First-principles data

When CoSrF6 (R-3m) is calculated with LDA+U, the maximum atom-resolved spin moment is 3.498 μB.
We ran DFT-HSE06 on PbNiBiF (P4/nmm) (+1.5% uniaxial strain along [001]) (remark: doubtful: the k-mesh, or the interpolation on it, may be too coarse) and found that its D(E) averaged from about 0.2 eV below to about 0.2 eV above EF is 0.356 states/eV per atom.
When Ni3ZrSr2Sb4 (P-4m2) is calculated with AM05, the mean atomic volume is 22 Å3/atom.
We ran BEEF-vdW on In6NP4As (P3m1) and found that its mean atomic volume is 26 Å3/atom.
When BiHgSrNa (F-43m) ((001) in-plane biaxial strain of -3%) is calculated with GLLB-SC (remark: doubtful), the harmonic mean of the directional hole effective masses is 0.256 m_0.
We ran PET-MAD-S 1.6+D3(BJ) (machine-learned potential) on ordered Cs2Mg0.5Cd0.5Pb (C2/m) and found that its lowest optical-branch frequency at the BZ center (negative for an imaginary mode) is 30.69 cm⁻¹.
When Kr (solid) at ambient pressure is measured, the band gap is 11.6 eV (direct). When Kr (krypton) (Fm-3m) (under 4 GPa pressure) is calculated with rVV10, the theoretical VBM–CBM gap is 7.1 eV.
When BiHgSb (C2/m) is calculated with optB88-vdW, the D(E) averaged from about 0.2 eV below to about 0.2 eV above EF is 0.342 states/eV per atom.
We ran PBEsol+DMFT on ordered WVS0.5Te3.5 (P3m1) ((0001) in-plane biaxial strain of -2%) and found that its long-time d-shell moment in the paramagnet (maximum over sites) is 0.765 μB, its largest instantaneous d-electron local moment is 2.018 μB and its quasiparticle mass enhancement is 1.678.
When Bi2HgAgSr2 (P3m1) ((0001) in-plane biaxial strain of -0.75%) is calculated with DFT-r2SCAN, the theoretical VBM–CBM gap is 0.0 eV.
When Nb2FeS6 (Cm) (-1.6% [010] uniaxial strain) is calculated with HSE06+D3, the distance from Fe to its farthest first-shell neighbor is 2.305 Å and the mean lateral strain ε_lat is 0.390 %.
We ran MACE-MPA-0+D3(BJ) (machine-learned potential) on ferruccite (sodium fluoborate) (Cmcm) (+2.4% [001] uniaxial strain) and found that its E(ε) − E(0) is 1.077 meV atom⁻¹ and its σ (uniaxial, tension positive) is 1.109 GPa.
When BiAg3Se4 (Pmn2_1) is calculated with DFT-PBEsol, the theoretical VBM–CBM gap is 0.0 eV.
We ran DFT (LDA) on CuTa (P4/nmm) (remark: without LO-TO splitting) and found that its highest phonon wavenumber at q = 0 (without LO–TO splitting) is 255 cm⁻¹.
When C13H6Cl2N3O2 (P2_1/c) ((001) in-plane biaxial strain of -1.5%) is calculated with HSE06+D3, the theoretical VBM–CBM gap is 1.2 eV.
Experimentally, YTaN2O (alloy, Pnma) has a band gap of 2.1 eV (diffuse reflectance). When YTaN2O (P4mm) is calculated with TPSSh (remark: doubtful: the step to a band edge, which was taken from another method's bands, may not hold here), the theoretical VBM–CBM gap is 2.0 eV.
We ran DFT-HSE06 on Ti2N2S (Cmc21) and found that its theoretical VBM–CBM gap is 2.2 eV.
When Mg3La4Ag (P4/mmm) is calculated with PET-MAD-S 1.6 (machine-learned potential), the lowest optical-branch frequency at the BZ center (negative for an imaginary mode) is 42.07 cm⁻¹.
When AuCoBa2N2 (Pmmm) is calculated with DFT-r2SCAN (remark: doubtful), the formation energy from the elements is -0.5 eV/atom.
We ran PBEsol+DMFT on WC-type molybdenum monocarbide ([0001], [11-20] shear strain component = +5.4%) and found that its long-time d-shell moment in the paramagnet (maximum over sites) is 0.036 μB, its largest instantaneous d-electron local moment is 1.703 μB and its quasiparticle mass enhancement is 1.061.
When InBO3 (indium orthoborate) (R-3c) (lattice fixed to that of FeBO3) is calculated with DFT-r2SCAN, the harmonic mean of the directional hole effective masses is 1.311 m_0.
We ran DFT-PBEsol on ordered Sn0.5Ge0.5AlP2 (Amm2) (Amm2 ordered phase, 100% dissimilar pairs) and found that its mean atomic volume is 21 Å3/atom.
When ordered Mg0.5Hg0.5S (P2_1/m) is calculated with DFT (LDA), the theoretical VBM–CBM gap is 1.1 eV.
We ran GW (G₀W₀@PBEsol) on SnGeSe2 (Pmn21) and found that its theoretical direct band gap is 1.220 eV.